Within r²SCAN, GaSbO4 (space group C2/m) is found to have a theoretical band gap of 2.1 eV.
LaPdAs (space group P-6m2, #187) was studied in LDA (VWN), where its theoretical band gap equals 0.0 eV.
Within HSE, ZrO2 (space group Pca2_1, #29) (under biaxial strain of +3% in the (010) plane, other dimensions fixed) is found to have a theoretical band gap of 5.7 eV. Experimentally, unstrained ZrO2 (P21/c) has a band gap of 5.5 eV.
Within HSE03, Sr4PdCuZn2 (space group P-6m2, #187) is found to have a theoretical band gap of 0.0 eV.
Within GGA-PBEsol, SrNiCu4 (space group P-6m2, #187) is found to have a theoretical band gap of 0.0 eV.
Y6C2N (space group C2/m, #12) (under biaxial strain of +3% in the (010) plane, other dimensions fixed) was studied in GGA-PBEsol, where its theoretical band gap equals 0.0 eV.
rutile-type PdF2 (space group P4_2/mnm, #136) (initial symmetry Pnnm) was studied in HSE12s (remark: doubtful), where its theoretical band gap equals 0.8 eV.
Within LDA, MgMnSe2 (space group P-4m2, #115) is found to have a theoretical band gap of 0.5 eV.
Ta2W3Mo2 (space group R-3m, #166) (-2% equibiaxial strain in (0001)) was studied in r²SCAN+SOC, where its theoretical band gap equals 0.0 eV.
Within HSE06+D3, C24H18N6 (space group P-1) is found to have a theoretical band gap of 0.6 eV.
Within B3LYP, Ga2TaPO8 (space group Cmmm, #65) (at a pressure of 6 GPa) is found to have a theoretical band gap of 3.3 eV.
Within GGA-PBEsol, SnAsSe2 (space group P2_1/m, #11) (in the unit cell of SnSbSe2) is found to have a theoretical band gap of 0.0 eV.
Sr3PtAl2InGe2 (space group Amm2) was studied in LDA, where its theoretical band gap equals 0.0 eV.
LaYO3 (space group P-6m2, #187) (+1.6% equibiaxial strain in (0001)) was studied in RS-DDH, where its theoretical band gap equals 4.1 eV.
Within r²SCAN+rVV10, Sn4TeS7 (space group R3m, #160) is found to have a theoretical band gap of 0.3 eV.
Within HSE, Pb3TaHf2O9 (space group P-3m1, #164) is found to have a theoretical band gap of 0.0 eV.
Hf2VTe6 (space group C2/m, #12) was studied in PBEsol+DMFT, where its theoretical band gap equals 0.0 eV.
NbW7 (space group P4/mmm) was studied in HSE, where its theoretical band gap equals 0.0 eV.
Zr3Pt3Ge2Si (space group P-62m, #189) was studied in GGA-PBEsol, where its theoretical band gap equals 0.0 eV.
Within r²SCAN, CuGe2Bi3 (space group Cc, #9) (at a pressure of 1 GPa) is found to have a theoretical band gap of 0.0 eV.
Pb4Cd2TeSSe4 (space group C2) (+1.6% biaxial strain in the (100) plane) was studied in evGW@r²SCAN, where its theoretical band gap equals 1.0 eV.
UGa (space group P-6m2, #187) was studied in r²SCAN, where its theoretical band gap equals 0.0 eV.
Within rVV10, C4H20B4Cl2N2O6 (space group P-1) (at 2 GPa) is found to have a theoretical band gap of 3.7 eV.
Within AM05, Fe6GeO8 (space group Fm-3m, #225) (at a pressure of 6 GPa) is found to have a theoretical band gap of 0.0 eV.